Simulation summary

1. tetragonal HgSSe$_2$Zn$_2$ (I-4m2): r²SCAN (remark: doubtful: it includes the strain energy of another functional's geometry) energy of formation -0.7 eV per atom
2. rhombohedral CNNaO (R3m): r²SCAN energy of formation -1.1 eV per atom [expt.: formation enthalpy = -1.05 eV/atom (298.15 K, critically evaluated thermochemical data)]
3. VMo2B6 (R-3m): GGA-PBE energy of formation -0.4 eV per atom
4. rhombohedral Al$_2$Ti$_3$W$_3$ (R32): GGA-PBE (remark: doubtful: it includes the strain energy of another functional's geometry) energy of formation -0.1 eV per atom
5. Na2HgO2 (I4/mmm): r²SCAN energy of formation -1.2 eV per atom
6. HfTi3C4 (P4/mmm): r²SCAN energy of formation -1.0 eV per atom
7. tetragonal HfN$_3$NbTa (I4mm): GGA-PBEsol energy of formation -1.4 eV per atom
8. orthorhombic HfO$_4$Sn (Cmmm): LDA (remark: doubtful: it includes the strain energy of another functional's geometry) energy of formation -2.9 eV per atom
9. tetragonal C$_2$TiV (P4/mmm): MS2 (remark: doubtful: it includes the strain energy of another functional's geometry) energy of formation -0.6 eV per atom
10. ZnSe (P63/mmc): LDA energy of formation -0.4 eV per atom [expt.: ZnSe (F-43m): formation enthalpy = -164.54 kJ/mol (298 K)]
11. half-Heusler VCoSn (F-43m): LDA energy of formation -0.2 eV per atom
12. monoclinic Mo$_3$Nb (P2/m): SevenNet-l3i5 (machine-learned potential) energy of formation -0.1 eV per atom
13. TaTi2C3 (P-3m1): PET-OMat-S (machine-learned potential) energy of formation -0.8 eV per atom
14. rock salt lanthanum monosulfide: PBE+D3(BJ) energy of formation -2.3 eV per atom [expt.: formation enthalpy = -456 kJ/mol (298 K)]
15. cubic GeIn$_2$Li (Fm-3m): GGA-PBE energy of formation 0.0 eV per atom
16. ScY2GaN4 (R-3m): GGA-PBE (remark: doubtful: it includes the strain energy of another functional's geometry) energy of formation -1.3 eV per atom
17. cubic BaCd$_3$O$_4$ (Pm-3m): LDA energy of formation -1.4 eV per atom
18. Ta2RuAl5 (P4/mmm): GGA-PBEsol energy of formation -0.2 eV per atom
19. trigonal MoRu (P-3m1): optB88-vdW energy of formation 0.1 eV per atom
20. tetragonal MgO$_2$Zn (I4$_1$/amd): r²SCAN energy of formation -2.3 eV per atom
21. tetragonal AlGaP$_2$ (P-4m2): GGA-PBEsol energy of formation -0.5 eV per atom
22. YScIn2N4 (P4mm): r²SCAN energy of formation -1.0 eV per atom
23. antiperovskite Ti3InC (Pm-3m): PBEsol+SOC energy of formation -0.6 eV per atom
24. tetragonal Al$_5$NbTaTi (P4/mmm): PET-OMAD-S (machine-learned potential) energy of formation -0.3 eV per atom